Simulation summary

Formula & Space group & System & Theory & Remark & Result & expt. \\
\hline
LaLuO3 (lanthanum lutetium oxide) & P3m1 & (11-20) facet, 5.6 Å film & HSE06 hybrid DFT & - & calculated minimum direct band gap 3.721 eV & LaLuO3 (Pnma): optical gap 5.6 eV (at an unstated temperature, on a single crystal) \\
zinc-blende SiGe & F-43m & - & HSE06@PBE & - & calculated energy gap 1.14 eV & Si0.5Ge0.5 (alloy, amorphous): optical gap 1.43 eV (film, hydrogenated a-Si,Ge:H, about 50 at.% Ge, magnetron sputtered, Tauc plot) \\
PtNiAl2 intermetallic & P4/mmm & (110) facet, 6.3 Å film & GGA-PBEsol & - & surface energy per unit area 1.48 J/m^2 & - \\
Ga3AlN4 & P3m1 & (11-20) surface, 7.9 Å film & HSE06@PBE & - & calculated minimum direct band gap 3.201 eV & Ga3AlN4 (alloy, P63mc): band gap 3.95 eV (film, 106 nm, 300 K, spectroscopic ellipsometry) \\
Sc2PBr2Cl & Pmmm & - & GGA-PBE & - & cell volume per atom 24.8 Å^3/atom & - \\
LaB12 (lanthanum boride) & Fm-3m & - & PET-MAD-S 1.6 (machine-learned potential) & - & cell volume per atom 8.4 Å^3/atom & - \\
Cd5HgS5Se & P31m & - & GGA-PBEsol & - & enthalpy of formation -0.56 eV per atom & - \\
Sc4In3N7 (scandium indium nitride) & C2/m & neutral scandium on the indium site (site 2 of 2), 28-atom cell, from the pure elements & r2SCAN+rVV10 & doubtful: it includes the strain energy of another functional's geometry & ΔEf -4.52 eV & - \\
hexagonal La2O3 & P-3m1 & - & GGA-PBEsol & - & enthalpy of formation -3.47 eV per atom & formation enthalpy -1793.7 kJ/mol (A-type hexagonal) \\
WSeTe & R3m & two-dimensional (2D) nanosheet, 2 layers & PBE+rVV10L & doubtful & E_vac − E_CBM 3.22 eV & - \\
TaReS2Te2 & Imm2 & neutral sulfur on the rhenium site, 24-atom cell & GGA-PBEsol & - & near-Fermi-level density of states (DOS, window half-width ≈ 0.4 eV) 0.397 states/eV per atom & - \\
ScGe2TaO8 & I-4 & - & GGA-PBE & - & calculated energy gap 3.45 eV & - \\
TiSi (titanium silicide) & Cmmm & (100) facet, 3.6 Å film & r2SCAN meta-GGA & - & average nearest-neighbor distance ⟨dNN⟩ 2.665 Å; z_max − z_min of the slab's atomic positions 2.003 Å; shortest interatomic distance d_min 2.665 Å & - \\
(11-20) CaHCl surface & P63/mmc & 7.7 Å film & GGA-PBE & - & z_max − z_min of the slab's atomic positions 6.198 Å; shortest interatomic distance d_min 2.115 Å & - \\
nickeline (NiAs) & - & - & GGA-PBEsol & - & cell volume per atom 13.9 Å^3/atom & volume 14.07 Å³/atom (diffraction) \\
Mo & Im-3m & (110) surface, 13.4 Å film & DFT-LDA & - & surface energy per unit area 3.44 J/m^2 & Mo (Im-3m): mean surface energy 1.96 J/m² (solid at melting point) \\